Simulation summary

When YLu3S3O4 (space group Amm2) is calculated with SCAN (remark: doubtful: it includes the strain energy of another functional's geometry), the ΔHf is -3.15 eV per atom.

When manganese (space group P63/mmc) is calculated with MACE-MPA-0 (machine-learned potential), the atomic volume is 11.1 Å³/atom. As measured, Mn (I-43m) has a volume of 12.20 Å³/atom (diffraction).

When CaFeSbO5 (space group C2/c) is calculated with PBEsol+DMFT, the largest long-lived d-shell local moment in the paramagnetic state is 4.665 μ_B and the largest equal-time local magnetic moment of any d shell is 4.696 μ_B.

We ran DFT-HSE06 on neutral V_{Y} (site 1 of 5) in ordered Y3In0.75Al0.25 (space group P4/mmm) (32-atom cell, from the pure elements) (remark: doubtful: it includes the strain energy of another functional's geometry) and found that its formation energy E_f is 1.02 eV.

When a 2D sheet of Li2RuBr6 (space group P-31m) (1 layer) is calculated with r2SCAN+D3(BJ), the spin polarization near the Fermi level is -100 % and the maximum local spin moment is 1.470 μ_B.

When the (001) face of MoIr2 (space group I41/amd) (17.3 Å film) is calculated with r2SCAN+SOC, the DOS within ~0.2 eV of EF is 0.699 states/eV per atom.

We ran r2SCAN+SOC on Sc4Pt2PdCu (space group R-3m) and found that its DOS within ~0.4 eV of EF is 0.583 states/eV per atom.

We ran SCAN+rVV10 on Fe_{Mg} in MgTi2O4 (space group I41/amd) (1 in 4) and found that its DOS within ~0.4 eV of EF is 0.467 states/eV per atom, its spin polarization near the Fermi level is -4.67 %, its total magnetization of the cell is 2.652 μ_B and its maximum local spin moment is 3.387 μ_B.

We ran r2SCAN+D3(BJ)-ATM on Cd_{In} (6-fold site) in In3S4 (space group I41/amd) (1 in 12) and found that its DOS within ~0.4 eV of EF is 0.271 states/eV per atom.

When neutral O_{i} in Ba2LaTaO6 (space group R-3) (30-atom cell, from the pure elements) is calculated with SCAN (remark: doubtful: it includes the strain energy of another functional's geometry), the formation energy E_f is 0.58 eV.

We ran PET-OMat-S (machine-learned potential) on neutral V_{Ir} in CrFe4Ir (space group F-43m) (24-atom cell, from the pure elements) and found that its formation energy E_f is 2.83 eV.

When the (110) surface of SnTe2 (space group Pa-3) (5.3 Å film) is calculated with DFT-PBEsol, the surface energy per unit area is 0.22 J/m^2.